According to HSEsol, Sr₄Th₃Sn₂As₈ (P3̄m1, No. 164) has a calculated bandgap energy of 0.00 eV.

At the HSE06 level, BeAl₂SnAs₄ (I4̄2m, No. 121) shows a calculated bandgap energy of 1.54 eV.

At the HSE06 level, PdAl₂F₈ (C2/m, No. 12) shows a calculated bandgap energy of 3.88 eV.

At the G0W0 with spin-orbit coupling level, NaLa(O₂)₂ (P1̄, No. 2) shows a calculated bandgap energy of 6.42 eV.

At the HSE06 level, GeSi₁₄C₁₅ (Cm, No. 8) shows a calculated bandgap energy of 2.80 eV.

According to HSE06, NdAl₃C₃ (P6₃/mmc, No. 194) (remark: 4f levels left out) has a calculated bandgap energy of 0.00 eV.

At the HSE06 level, SrLaMgFeO₆ (P2₁/m, No. 11) shows a calculated bandgap energy of 2.24 eV.

According to HSE06, 4H-GaN has a calculated bandgap energy of 3.10 eV. Measurements on GaN (2H, P63mc) find a band gap of 3.39 eV (300 K).

According to G0W0 with spin-orbit coupling, monoclinic double perovskite Sr₂ScNbO₆ has a calculated bandgap energy of 5.09 eV.

At the r²SCANh level, Sr₅Cu₁₂HgSi₆Se₂₄ (C2, No. 5) shows a calculated bandgap energy of 0.70 eV.

At the HSE06 level, WSi₂N₄ (P6₃/mmc, No. 194) shows a calculated bandgap energy of 3.00 eV.

At the HSE06 level, Mg₃₁Pd₂Zr₁₅O₆₄ (P1, No. 1) shows a calculated bandgap energy of 2.51 eV.

According to HSE06, Cs7TlSbTe4F23 (P1) has a calculated bandgap energy of 3.01 eV.

At the r2SCAN level, Hf3Nb4C5 (P-1) shows a calculated bandgap energy of 0.00 eV.

According to HSEsol, GaAl3O6 (Cm) has a calculated bandgap energy of 5.80 eV. When GaAl3O6 (alloy, R-3c) is measured, the band gap is 7.88 eV (film, XPS energy-loss onset).

According to HSE06, VSbO5 (C2/c) has a calculated bandgap energy of 3.50 eV.

According to HSE06, orthorhombic PdSe₂ has a calculated bandgap energy of 0.56 eV. When it is measured, the band gap is 0.49 eV (layered pentagonal, 300 K, photoconductor spectral response).

At the HSE06 level, In₄B₉N₁₃ (P6̄m2, No. 187) shows a calculated bandgap energy of 0.91 eV.

At the HSE06 level, Li₂WO₄·H₂O (Ama2, No. 40) shows a calculated bandgap energy of 6.85 eV.

At the r2SCAN level, InGa(PO₄)₂ (C2/m, No. 12) shows a calculated bandgap energy of 3.60 eV.

At the HSE06 level, KSi (P-43n) shows a calculated bandgap energy of 1.82 eV.

According to HSE06, ZnI2 (P1) has a calculated bandgap energy of 3.45 eV. In experiments on ZnI2 (I41/acd), the band gap is 4.75 eV.

At the HSE06 level, MgIn₄Al₂SiP₈ (P2, No. 3) shows a calculated bandgap energy of 2.01 eV.

According to DD-r²SCANH, Li₄Ca₃Si₂N₆ (C2/m, No. 12) has a calculated bandgap energy of 4.59 eV.